Computed values

When S₄TiW (space group Imma) (under an applied pressure of 10 GPa) is calculated with r²SCAN, the average volume per atom is 16.6 Å³/atom.

When orthorhombic NaTaO3 (space group Pnma) (at 8 GPa) is calculated with GGA-PBEsol, the average volume per atom is 11.1 Å³/atom. Measurements on NaTaO3 (Pnma) at ambient pressure find a volume of 11.74 Å³/atom (diffraction).

When cubic AlLaO₃ (space group Pm3̄m) is calculated with r²SCAN, the calculated lowest direct bandgap is 4.141 eV. In experiments on AlLaO3 (perovskite, R-3c), the band gap is 5.6 eV.

When AsIn₃P₂ (space group P6₃mc) is calculated with r2SCAN+rVV10 (remark: doubtful: it includes the strain energy of another functional's geometry), the ΔE_f is -0.34 eV/atom.

When SiO2 (space group P6322) (-0.75% biaxial strain in the (11-20) plane) is calculated with r²SCAN (remark: doubtful), the directional harmonic mean hole mass ⟨1/m_h*⟩⁻¹ is 1.698 m0.

When Ge₂Sc₂Te₅ (space group P3̄m1) (under biaxial strain of +4.5% in the (0001) plane, other dimensions fixed) is calculated with GLLB-SC, the calculated lowest direct bandgap is 1.328 eV.

When Sr2TiMoO6 (space group P4/mmm) is calculated with MACE-MPA-0 (machine-learned potential), the compression modulus is 165 GPa.

When a sheet of Hf2TiS6 is calculated with GGA-PBEsol, the cell parameter a is 3.528 Å, the b is 18.31 Å, the average nearest-neighbour interatomic distance is 2.467 Å and the height difference Δz between the highest and lowest atoms is 2.954 Å.

When AsCl₂Fe₄P (space group P4mm) is calculated with PBE+D3(BJ), the average volume per atom is 17.0 Å³/atom.

We ran GGA-PBE on a sheet of Sb3GaSe4Te2 (+0.5% biaxial strain in its plane) (remark: doubtful) and found that its electron affinity is 4.62 eV.

When monoclinic O₂Zr (biaxial ε_∥ = +1.6%, (010) plane) is calculated with rev-vdW-DF2 (remark: doubtful), the directional harmonic mean hole mass ⟨1/m_h*⟩⁻¹ is 2.574 m0.

When ordered Cd₀.₇₅Zn₀.₂₅Te₀.₅Se₀.₅ (space group Amm2) (uniaxial strain ε = -3.6% along [001]) is calculated with WC, the calculated E_gap is 0.38 eV.